DFT results

Calculations on SnIn2CdAs4 (I-42m, #121) with HSE06 yield a computed band gap of 0.34 eV.

Calculations on Zn2CdF6 (P42/mnm, #136) with HSE06 yield a computed band gap of 5.61 eV.

Calculations on Na2Bi2HfTi2O10 (P21/c) with HSE06 yield a computed band gap of 3.85 eV.

With HSE06, we obtain for AlThBaP3 (Pnma, #62) a computed band gap of 0.81 eV.

With GW (G0W0 from r2SCAN), we obtain for CdNaP (Pnma, #62) a computed band gap of 0.90 eV.

Calculations on GeS2 (germanium disulphide) (I41/a, #88) with HSE06 yield a computed band gap of 3.93 eV. When GeS2 (amorphous) is measured, the optical gap is 3.07 eV.

With HSE06, we obtain for SbO2(OH)·H2O (Pc, #7) a computed band gap of 4.22 eV.

Calculations on Ga3ZnAs3Te (R3m, #160) with HSE06 yield a computed band gap of 1.15 eV.

With HSE06, we obtain for Cd2CaF6 (P-3m1, #164) a computed band gap of 5.97 eV.

Calculations on Cs7SbTe2 (Cmc21, #36) with HSE06 yield a computed band gap of 0.47 eV.

With HSE06, we obtain for cadmium silicon diphosphide chalcopyrite a computed band gap of 2.01 eV. Experimentally, it has a band gap of 2.34 eV (chalcopyrite, single crystal, 300 K, optical absorption edge).

Calculations on KNaY2Zr2O8 (P-421m) with HSE06 yield a computed band gap of 5.07 eV.

Calculations on Al8Zn16La5Ba2Na (Pmmm, #47) with r2SCAN+rVV10 yield a computed band gap of 0.00 eV.

Calculations on Ca3TeSe2 (Immm, #71) with HSE06 yield a computed band gap of 2.50 eV.

With r2SCAN, we obtain for BaBeGeO4 (P31c) a computed band gap of 4.57 eV.

Calculations on ZnYF5 (C2/c, #15) with PBE0 yield a computed band gap of 8.47 eV.

With PBEsol, we obtain for Mn4Ir7Ge6 (Im-3m) a computed band gap of 0.00 eV.

Calculations on LiSr8Cu3As7O32Cl (P1, #1) with r2SCAN+U yield a computed band gap of 0.36 eV.

With r2SCAN+rVV10, we obtain for Sc4K3Te8 (P63/mmc, #194) a computed band gap of 0.00 eV.

With HSE06, we obtain for ordered Ga0.25Al0.75N (Cm, #8) a computed band gap of 4.92 eV. Experimentally, Ga0.25Al0.75N (alloy, wurtzite, P63mc) has a band gap of 5.25 eV (film, 300 K, deep-UV photoluminescence).

With DD-r2SCANH with spin-orbit coupling, we obtain for CuGaO2 (copper(I) gallium oxide) (Pna21, #33) a computed band gap of 1.81 eV. Experimentally, it has an optical gap of 1.47 eV (at an unstated temperature, by diffuse reflectance, on a powder).

Calculations on Ac6Sb5F3 (P2/c) with r2SCAN+rVV10 (remark: without spin-orbit coupling) yield a computed band gap of 0.23 eV.

Calculations on Sn7Hf5O24 (P1, #1) with r2SCAN+rVV10 yield a computed band gap of 3.69 eV.

With HSE06, we obtain for CeThO4 (Pmmn) a computed band gap of 3.49 eV.